MgAl3NOF12 in R3m, rhombohedral; HSE; theoretical lowest direct bandgap 3.97 eV
CsPaI6 in R-3m; HSE; theoretical lowest direct bandgap 2.23 eV; theoretical E_g^SOC 2.03 eV
UMo6S8 in R-3; HSE; theoretical lowest direct bandgap 1.01 eV; mass density 6.67 g/cc; formation energy with respect to competing phases -60 meV/atom
ZnGaGeN3 in P21; HSE; theoretical lowest direct bandgap 3.13 eV; theoretical E_g^SOC 3.13 eV; vs experiment: ZnGaGeN3 (alloy, P63mc): band gap 3.03 eV (diffuse reflectance)
Ag2Zn2SiO5 in C2, monoclinic; HSE; theoretical lowest direct bandgap 2.03 eV
metaboric acid in C2, monoclinic; r²SCAN; theoretical lowest direct bandgap 7.78 eV
bismuth(III) fluoride in P63/mmc, hexagonal; r²SCAN; theoretical lowest direct bandgap 5.88 eV
BaCu2SnTe4 in P3121; HSE; theoretical lowest direct bandgap 1.17 eV
cadmium diphosphide in I4122, tetragonal; HSE; theoretical lowest direct bandgap 2.18 eV; mass density 4.30 g/cc; formation energy with respect to competing phases 26 meV/atom; vs experiment: CdP2 (P43212): band gap 2.06 eV (single crystal, 300 K); CdP2 (α, Pna21): density 4.19 g/cm³ (single crystal, directly measured density)
CsHgAlSe3 in C2/c; HSE; theoretical lowest direct bandgap 2.92 eV
SnP2Se3S3 in R3; r2SCAN+rVV10; theoretical lowest direct bandgap 1.19 eV
BiMgO(BO3) in Pnma, orthorhombic; HSE; theoretical lowest direct bandgap 4.81 eV; mass density 6.41 g/cc; formation energy with respect to competing phases 46 meV/atom
LiBiO2 in P21/c; HSE; theoretical lowest direct bandgap 3.36 eV
Si4BC4P in R3m, rhombohedral; r2SCAN+rVV10; theoretical lowest direct bandgap 2.67 eV
Bi2O2(C2O4) in I-42m, tetragonal; HSE; theoretical lowest direct bandgap 3.68 eV
SrErAl3SiO3N4 in P63mc, hexagonal; HSE (remark: 4f levels left out); theoretical lowest direct bandgap 3.56 eV